| Compound | Symmetry | System | observed | Method | Remark | Result |
|---|---|---|---|---|---|---|
| Ga2Al2Te5Se | Cm | - | - | rVV10 | - | hole effective mass (harmonic mean over directions) 1.045 m0; Hill shear modulus 15.96 GPa; Young's modulus (Voigt–Reuss–Hill average) 41.01 GPa; maximum zone-centre vibrational frequency of the computational cell 271.3 1/cm; energy of mixing ΔE_mix (reference states: GaAlSe3 and GaAlTe3, both in space group Cmc21) 10.93 meV per atom; Voigt-Reuss-Hill Poisson ratio ν_VRH 0.285 |
| cubic WNb | Fd-3m | -3% [001] uniaxial strain | - | PET-OMat-S (machine-learned potential) | without LO-TO splitting | highest-frequency Γ mode without LO–TO splitting 248 1/cm |
| Sc2InYN4 | R3m | - | - | DFT (r2SCAN) | - | V/N 12 A^3/atom |
| trigonal AlMoSi | P3212 | at the lattice parameters of TaAlSi | - | DFT (LDA) | - | DOS within ~0.2 eV of EF 0.592 states/eV per atom |
| orthorhombic InAg2Au | Pmmm | - | - | DFT (LDA) | doubtful: it includes the strain energy of another functional's geometry | ΔHf -0.1 eV/atom |
| rhombohedral lanthanum dibromide (LaBr2) | R3m | (0001) biaxial strain, ε = +2.4% | - | r²SCAN+D3(BJ) | - | Fermi velocity averaged over the Fermi surface 0.964 10⁵ m/s; strain energy 7.231 meV per atom; mean biaxial stress (tension positive) 1.312 GPa |
| K3Cu3P2 | R-3m | - | volume = 23.53 Å³/atom (diffraction) | r²SCAN+D4 | - | V/N 23 A^3/atom |
| orthorhombic CuSi2P3 | Imm2 | - | - | DFT (r2SCAN) | - | Hill shear modulus 63.89 GPa; Young's modulus (Voigt–Reuss–Hill average) 159.6 GPa; Voigt-Reuss-Hill Poisson ratio ν_VRH 0.249; speed of sound (longitudinal, polycrystalline) 7.602 km/s; S-wave velocity of the polycrystalline material 4.396 km/s; θD from elastic constants 556.4 K |
| trigonal HgCd2Mg3Se6 | P3m1 | - | - | DFT (r2SCAN) | - | crystal density 4.856 g/cm³; mean distance to the closest neighbouring atom 2.606 Å; cell length a 4.288 Å; unit-cell parameter c 20.88 Å; mean bond length between the Se site and its 4 nearest neighbours 2.621 Å |
| HgCd3Se2Te2 | Cmm2 | - | - | DFT (r2SCAN) | - | V/N 32 A^3/atom |
| monoclinic MoVSi4 | C2/m | - | - | PET-OMAD-S (machine-learned potential) | without LO-TO splitting | highest-frequency Γ mode without LO–TO splitting 420 1/cm |
| orthorhombic Ni4RhFe | Amm2 | - | - | DFT (r2SCAN) | - | lowest optical phonon frequency at Γ (imaginary shown as negative) 141.2 1/cm |